Computed values

AlTlPm₂Li₄ (R3̄m) by DFT (r2SCAN) (remark: 4f moments left out) => magnetization M 0.0 μ_B/atom
CrSiTeO₇ (P1̄) by r2SCAN+rVV10 => mass per unit volume 4.78 g/cm^3, signed distance to the hull of all other phases (positive above) 47 meV per atom, cohesive energy 5.06 eV atom⁻¹, density of states at the Fermi energy 0.08 per eV per atom
HgZnAs4 (C2) by r2SCAN+rVV10 => modulus of rigidity (G) 21 GPa, modulus of elasticity in tension 54 GPa
AuCaAs (P6₃/mmc), start: HSE06 by G0W0 from HSE06 with spin-orbit coupling => energy margin of the topological classification (G0W0) 0.87 eV
Fe2RuO6 (P42/mnm) by r2SCAN+U => bulk modulus B 200 GPa
trigonal BiPO₄ by hybrid DFT (HSE06) => calculated Eg (direct) 5.90 eV, calculated band-gap energy (incl. SOC) 4.94 eV; vs lab value: BiPO4 (P21/c): band gap = 4.49 eV (powder, diffuse reflectance)
Cr₃GeC (Cmcm) by DFT (r2SCAN) => formation energy per atom 0.0 eV atom⁻¹
GaHgF₅ (C2/c) by r2SCAN+rVV10 => mass per unit volume 6.49 g/cm^3, signed distance to the hull of all other phases (positive above) 41 meV per atom, cohesive energy 3.53 eV atom⁻¹
VNb₄Te₄ (Cm) by DFT (r2SCAN) => mass per unit volume 7.22 g/cm^3, signed distance to the hull of all other phases (positive above) 43 meV per atom, cohesive energy 4.85 eV atom⁻¹
(001) MnLiAs surface (P4/nmm) by DFT (r2SCAN) (remark: may be polar) => surface energy per unit area 1.3 J/m²
Cu₃W (P1̄) by DFT (r2SCAN) => mass per unit volume 12.27 g/cm^3, signed distance to the hull of all other phases (positive above) 53 meV per atom, cohesive energy 4.86 eV atom⁻¹, density of states at the Fermi energy 0.33 per eV per atom
Al₂ZnSrS₅ (C2/m) by DFT (r2SCAN) => formation energy per atom -1.4 eV atom⁻¹
Al₄Fe (Pmmn) by DFT (r2SCAN) => maximum local moment m_max 0.89 μ_B, saturation magnetisation μ_0M_s 0.00 T, Fermi-level spin polarization magnitude 0.00 %, energy change from FM to the most stable non-FM ordering -11.6 meV per magnetic atom
GeTeS (P1̄) by r2SCAN+rVV10 => V/N 29 Å^3/atom
Al₃Zr₅C₂ (P2₁/m) by DFT (r2SCAN) => mass per unit volume 5.42 g/cm^3, signed distance to the hull of all other phases (positive above) 31 meV per atom, cohesive energy 6.16 eV atom⁻¹, density of states at the Fermi energy 0.41 per eV per atom
AuPtDy (I4mm) by DFT (r2SCAN) => mass per unit volume 15.43 g/cm^3, signed distance to the hull of all other phases (positive above) 70 meV per atom, density of states at the Fermi energy 0.38 per eV per atom